In the lab, unstrained Sb (R-3m) shows a volume of 30.20 Å³/atom (diffraction). Calculations on rhombohedral Sb [R-3m] (-2% biaxial strain in the (10-10) plane) with r2SCAN meta-GGA yield a volume of 30.8 A^3/atom.
Experimentally, unstrained Mg2Si (Fm-3m) has a volume of 21.34 Å³/atom (diffraction). With DFT-LDA, we obtain for antifluorite Mg<sub>2</sub>Si (under biaxial strain of -2.25% in the (001) plane) a volume of 19.7 A^3/atom.
With DFT-LDA, we obtain for AlN<sub>3</sub>ScY [P3m1, #156] a volume of 11.0 A^3/atom.
When FeSe2 (Pnnm) is measured, the volume is 16.58 Å³/atom (diffraction). Calculations on marcasite-type FeSe<sub>2</sub> [Pnnm, #58] with PET-OMat-S (machine-learned potential) yield a volume of 16.6 A^3/atom.
As measured, unstrained AlAs (F-43m) has a volume of 22.67 Å³/atom (diffraction). Calculations on AlAs ([001] axis strained uniaxially by -0.5%) with PET-MAD-S 1.6 (machine-learned potential) yield a volume of 22.9 A^3/atom.
When CTa2 (P-3m1) at ambient pressure is measured, the volume is 13.77 Å³/atom (293 K, diffraction). Calculations on α-CTa<sub>2</sub> [P-3m1, #164] (at 6 GPa) with PET-OMAD-S (machine-learned potential) yield a volume of 13.3 A^3/atom.
In the lab, unstrained Zr (P63/mmc) shows a volume of 23.28 Å³/atom (diffraction). Calculations on hcp Zr ([11-20] axis strained uniaxially by -1.2%) with PET-OMat-S (machine-learned potential) yield a volume of 23.3 A^3/atom.
Experiment gives unstrained Ca (Fm-3m) a volume of 43.63 Å³/atom (299 K, diffraction). Calculations on fcc Ca (under biaxial strain of +2% in the (111) plane) with DFT (PBE) yield a volume of 41.3 A^3/atom.
With PET-MAD-S 1.6 (machine-learned potential), we obtain for H-phase AlCTi<sub>2</sub> a volume of 13.9 A^3/atom.
When OZn (P63mc) at ambient pressure is measured, the volume is 11.80 Å³/atom (diffraction). Calculations on OZn (at 2.5 GPa) with PET-MAD-S 1.6+D3(BJ) (machine-learned potential) yield a volume of 11.5 A^3/atom.
With BLYP, we obtain for AlN<sub>2</sub>Sc [R-3m, #166] a volume of 10.4 A^3/atom.
Experiment gives unstrained NiB (Cmcm) a volume of 8.02 Å³/atom (diffraction). With DFT (PBEsol), we obtain for NiB [Cmcm] (-1.2% biaxial strain in the (100) plane) a volume of 7.8 A^3/atom.
When OSr (Fm-3m) is measured, the volume is 14.99 Å³/atom (diffraction). Calculations on NaCl-type OSr with rigid-ion Morse (force field) yield a volume of 17.0 A^3/atom.
Calculations on SnSi3 [P-4m2] with optB88-vdW yield a volume of 24.5 A^3/atom.
Measurements on GaP (F-43m) find a volume of 20.24 Å³/atom (diffraction). With DFT (PBEsol), we obtain for GaP a volume of 20.1 A^3/atom.
Calculations on Cu3Ga2 [R-3m] with DFT (PBEsol) yield a volume of 12.8 A^3/atom.
Calculations on Mg<sub>4</sub>PbSi [P4/mmm, #123] with PET-OMAD-S (machine-learned potential) yield a volume of 23.6 A^3/atom.
Experimentally, B2Ti (P6/mmm) has a volume of 8.55 Å³/atom (diffraction). Calculations on AlB2-type B<sub>2</sub>Ti with DFT (PBEsol) yield a volume of 8.4 A^3/atom.
Calculations on B<sub>6</sub>TaZr<sub>2</sub> [R-3m, #166] with PET-OMAD-S (machine-learned potential) yield a volume of 9.7 A^3/atom.
In the lab, BrNa (Fm-3m) shows a volume of 26.65 Å³/atom (305 K, diffraction). Calculations on rocksalt BrNa [Fm-3m, #225] with DFT (PBE) yield a volume of 27.6 A^3/atom.
In experiments on Al2Pt (Fm-3m) at ambient pressure, the volume is 17.20 Å³/atom (diffraction). With DFT-LDA, we obtain for CaF2-type Al<sub>2</sub>Pt (at 4.5 GPa) a volume of 16.3 A^3/atom.
With PET-MAD-S 1.6 (machine-learned potential), we obtain for ZrWTi2C4 [I-4m2] a volume of 10.9 A^3/atom.
Experimentally, AuTa3 (Pm-3n) has a volume of 17.78 Å³/atom (diffraction). With DFT (PBEsol), we obtain for A15 AuTa<sub>3</sub> a volume of 17.3 A^3/atom.
With PBE+D3(BJ), we obtain for Zn2SSe [P3m1] (-0.5% biaxial strain in the (0001) plane) a volume of 20.8 A^3/atom.